First-principles data

Formula & Symmetry & Theory & Remark & Result & experiment \\
\hline
alpha-Ga4GeO8 & - & HSE06 & - & lattice thermal conductivity along the most conductive direction at room temperature from the Boltzmann transport equation with HSE06 22.12 W m⁻¹ K⁻¹; increase in lattice thermal conductivity on isotopic purification at room temperature (HSE06) 1.21 % & - \\
SrCu2O3 & Cmmm, orthorhombic & r²SCAN+U & without scattering by spins & a-axis lattice thermal conductivity κ_lat at room temperature (r2SCAN+U, phonon BTE) 12.26 W m⁻¹ K⁻¹; κ_lat,b (300 K, BTE, r²SCAN+U) 8.42 W m⁻¹ K⁻¹; lattice thermal conductivity along the c axis at room temperature (BTE, r2SCAN+U) 4.60 W m⁻¹ K⁻¹; maximum directional κL at room temperature from the r2SCAN+U phonon Boltzmann transport equation 12.26 W m⁻¹ K⁻¹; orientation-averaged κph at room temperature with all elements monoisotopic (Boltzmann transport, r2SCAN with a Hubbard U correction) 8.48 W m⁻¹ K⁻¹ & - \\
SrNiSi3 & I4mm, tetragonal & r2SCAN & - & D_calc 4.50 g/cc; E_hull (compound itself excluded from the hull) 15 meV/atom; cohesive energy (E_coh) 4.54 eV atom⁻¹; total DOS at the Fermi energy 0.31 per eV per atom & - \\
Fe3O4 & Cmcm & r²SCAN+U & - & volume per atom 9.9 Å³/atom & Fe3O4 (Fd-3m): volume 10.50 Å³/atom (diffraction) \\
strontium trisulfide (SrS3) & Aea2, orthorhombic & r²SCAN+rVV10 & - & calculated band gap 1.25 eV & - \\
LiSr2Fe2N3 & C2/c, monoclinic & HSE06 & - & calculated band gap 1.45 eV & - \\
GaSiO3 & P-31m & r2SCAN & - & largest principal value of the r2SCAN BTE lattice thermal conductivity tensor at room temperature 49.70 W m⁻¹ K⁻¹; r2SCAN isotope effect P = (κ_pure − κ_nat)/κ_nat on the lattice thermal conductivity at room temperature 1.33 % & - \\
Ca3Zr2O7(001) surface & Cmcm, orthorhombic & r2SCAN & may be polar & γ_surf 2.92 J/m2 & - \\